Crystal & Space group & Theory & Vertex-corrected QSGW band gap [eV] & Vertex-corrected QSGW direct band gap [eV] & experimental value \\
\hline
scandium carbodiimide & R$\bar{3}$c, No. 167 & QSGW with the vertex & 6.26 & 6.32 & - \\
pyrophyllite dehydroxylate (Al$_{2}$Si$_{4}$O$_{11}$) & - & QSGW with the vertex & 9.12 & 9.12 & - \\
Sr-Ca-Sn compound SrCaSn & Pnma, No. 62 & QSGW with the vertex & 0.81 & 0.81 & - \\
marcasite-type RuAs2 & Pnnm & QSGW with the vertex & 0.81 & 1.18 & band gap = 0.69 eV (powder, temperature-dependent resistivity) \\
Zn4TeSe3 & I-42m & QSGW with the vertex & 2.80 & 2.80 & - \\
Ag1 In2 Sb1 Te2 & I$\bar{4}$m2, No. 119 & QSGW with the vertex & 0.62 & 0.62 & - \\
yttrium gallium selenide YGaSe$_{3}$ & Cmc2$_{1}$, No. 36 & QSGW with the vertex & 2.81 & 2.81 & - \\
Aurivillius-phase strontium bismuth tantalate & Cmc2$_{1}$, No. 36 & QSGW with the vertex & 4.85 & 4.87 & band gap = 3.94 eV (photoconductivity) \\
P1 Sb1 Sn1 Zn1 & Cc, No. 9 & QSGW with the vertex & 0.89 & 0.89 & - \\
B2 Cu2 S1 Se3 & C2, No. 5 & QSGW with the vertex & 2.64 & 2.64 & - \\
strontium gallium arsenide Sr$_{3}$Ga$_{2}$As$_{4}$ & C2/c, No. 15 & QSGW with the vertex & 1.76 & 1.86 & - \\
potassium magnesium selenide K$_{2}$MgSe$_{2}$ & Ibam, No. 72 & QSGW with the vertex & 4.80 & 5.03 & - \\
lead titanium oxide Pb$_{2}$Ti$_{3}$O$_{8}$ & C2/m, No. 12 & QSGW with the vertex & 3.43 & 3.59 & - \\
As1 I1 Zn2 & I$\bar{4}$2d, No. 122 & QSGW with the vertex & 2.67 & 2.67 & - \\
strontium gallium tin nitride Sr$_{2}$GaSnN & P2$_{1}$/m, No. 11 & QSGW with the vertex & 0.38 & 1.17 & - \\
lithium lanthanum arsenide Li$_{3}$LaAs$_{2}$ & P$\bar{3}$m1, No. 164 & QSGW with the vertex & 0.84 & 1.35 & - \\